Simulation summary

crystal, space group, case, experiment, functional, result
ordered Hf0.5Ti0.5N, #123, uniaxially strained by +1.6% along [110], -, PBEsol, "density of states within about 0.2 eV of the Fermi level 0.397 states/eV per atom; mean Fermi velocity 7.581 10⁵ m/s; energy relative to the unstrained cell 4.742 meV/atom; uniaxial stress, positive in tension 9.032 GPa"
Hf4Al2CN, #164, (0001)-plane biaxial strain: -0.8%, -, PW91, density of states within about 0.2 eV of the Fermi level 0.357 states/eV per atom
D03 triiron silicide, -, -, ordered moment = 1.2 μB (for Fe), LDA (VWN), density of states within about 0.2 eV of the Fermi level 0.985 states/eV per atom; mean Fermi velocity 1.787 10⁵ m/s; spin polarisation near the Fermi level 25.25 %; largest spin moment on one atom 2.405 μB
Pt3NiGeSi3, Pm, -, -, r2SCAN, density of states within about 0.2 eV of the Fermi level 0.277 states/eV per atom